Computed values

Co2CrSi in Fm-3m by DFT-PBE => ρ$_{calc}$ 7.361 g/cm³, average nearest-neighbor distance 2.439 Å, cell parameter a 5.632 Å, average of the 8 shortest interatomic distances from the Cr site 2.439 Å
SnMoS$_3$Se in P3m1, #156 by r²SCAN+rVV10 (remark: doubtful: it includes the strain energy of another functional's geometry) => heat of formation -0.47 eV/atom
KSbS$_2$ in R$\bar{3}$m, #166, cell parameters taken from KYS$_2$ by PET-MAD-S 1.6+D3(BJ) (machine-learned potential) => second-order elastic constant C$_{44}$ 32.20 GPa
ordered Ta$_{0.5}$Nb$_{0.5}$C in P4/mmm, #123, 5 GPa by PET-OMat-S (machine-learned potential) => average volume per atom 11.1 Å^3/atom
2H-SnS2 in P-3m1, -3.6% uniaxial strain along [1-100] by HSE06@PBE => theoretical E$_{gap}$ 1.85 eV; vs measured: unstrained SnS2 (P-3m1): band gap = 2.2 eV (298 K, direct)
2H-WS2 in P63/mmc, -1.5% uniaxial strain along [11-20] by rVV10 => lowest zone-centre optic mode frequency (negative when imaginary) 25.28 cm-1
Zn$_2$InAl$_3$O$_8$ in R$\bar{3}$m, #166 by DFT-PBEsol => conduction-band effective mass 0.30 m0
BAs in P-6m2 by GFN1-xTB (tight binding) => average volume per atom 17.3 Å^3/atom; vs measured: BAs (F-43m): volume = 13.63 Å³/atom (diffraction)
Ga$_3$Al$_2$Sb$_3$Bi$_2$ in R3m, #160, (0001) plane strained biaxially by -2% by DFT-PBEsol => E$_{strain}$ 8.465 meV per atom, mean biaxial stress (tension positive) -2.275 GPa
LaTaO$_4$ in Cmmm, #65 by DFT-r2SCAN => average volume per atom 14.8 Å^3/atom; vs measured: LaTaO4 (Cmc21): volume = 13.70 Å³/atom (diffraction)
orthorhombic KNbO$_3$, (100) plane strained biaxially by -2.25% by DFT-r2SCAN (remark: doubtful: it includes the strain energy of another functional's geometry) => E$_{strain}$ 18.95 meV per atom
ordered Mg$_{0.25}$Zn$_{0.75}$O in Amm2, #38 by SCAN => hole eff. mass (directional harmonic avg.) 0.713 m0
W6Mo in Fmmm, -1% biaxial strain in the (010) plane by EAM (force field) => average volume per atom 15.7 Å^3/atom
Co$_2$InGe$_6$ in P4/mbm, #127 by DFT-PBE => average volume per atom 17.0 Å^3/atom
FePO3 in R3m by AM05 => average volume per atom 12.5 Å^3/atom
CsCdClI$_2$ in Pmmm, #47, (010) plane strained biaxially by -0.5% by DFT (LDA) (remark: doubtful) => conduction-band effective mass 0.23 m0
ordered Ga$_{0.625}$Al$_{0.375}$N in Cm, #8, (001) biaxial strain, ε$_∥$ = +2.4%, ε$_⊥$ = 0 by DFT-PBE => theoretical E$_g$^dir 2.161 eV
Al$_4$P$_2$AsSb in P$\bar{4}$2m, #111 by DFT-PBE (remark: without LO-TO splitting) => top zone-centre optical mode 390 cm-1
TaSe$_2$ in P6$_3$/mmc, #194, 2 GPa by optB88-vdW => average volume per atom 22.0 Å^3/atom; vs measured: TaSe2 (P63/mmc) at ambient pressure: volume = 21.58 Å³/atom (diffraction)
GeSi5N8 in R-3m by PBE0@PBE => theoretical E$_{gap}$ 4.33 eV
Sr$_2$Cu$_3$O$_5$ in Immm, #71, (100) plane strained biaxially by -1% by DFT-PBEsol => longest Sr–neighbour distance in the first coordination sphere 2.702 Å, out-of-plane strain normal to (100) 0.939 %
InB2P3 in P-6m2 by PBE+D3(BJ) => average volume per atom 16.0 Å^3/atom
RuMo$_2$Al in Fm$\bar{3}$m, #225 by DFT (LDA) => density of states N(E) averaged over approximately E$_F$ ± 0.2 eV 1.208 states/eV per atom, average Fermi velocity 3.518 10⁵ m/s
ordered Mg$_{0.5}$Zn$_{0.5}$Te in P3m1, #156 by GW (G₀W₀@PBE) => theoretical E$_{gap}$ 2.15 eV
ordered Ba$_{0.5}$Sr$_{0.5}$Ga$_4$ in C2/m, #12, uniaxially strained by -2% along [100] by SCAN => theoretical E$_{gap}$ 0.00 eV
CuIn4 in I4/mmm, +1% uniaxial strain along [001] by DFT-PBE => avg. transverse strain ε$_T$ -0.339 %
CoFe$_2$ in Fmmm, #69, (001) plane strained biaxially by -3% by DFT-PBE (remark: doubtful) => density of states N(E) averaged over approximately E$_F$ ± 0.2 eV 0.674 states/eV per atom
MgZnO2 in P3m1, +1% uniaxial strain along [0001] by DFT-PBEsol => E$_{strain}$ 0.292 meV per atom, uniaxial normal stress (compression negative) 1.176 GPa
V2HfTa2C5 in Immm by DFT-PBEsol => average volume per atom 10.4 Å^3/atom
ordered GaSe$_{0.75}$S$_{0.25}$ in P3m1, #156, (0001) plane strained biaxially by -1.2% by GW (G₀W₀@PBE) => theoretical E$_{gap}$ 1.88 eV
Ni5Si3 in Cmmm by DFT-PBEsol => ρ$_{calc}$ 7.346 g/cm³, average nearest-neighbor distance 2.343 Å, cell parameter a 6.311 Å, lattice parameter b 7.350 Å, lattice constant c 3.682 Å, average of the 12 shortest interatomic distances from the Si site 2.503 Å
PbAl$_2$HfO$_6$ in Imm2, #44 by MACE-MPA-0 (machine-learned potential) (remark: without LO-TO splitting) => top zone-centre optical mode 733 cm-1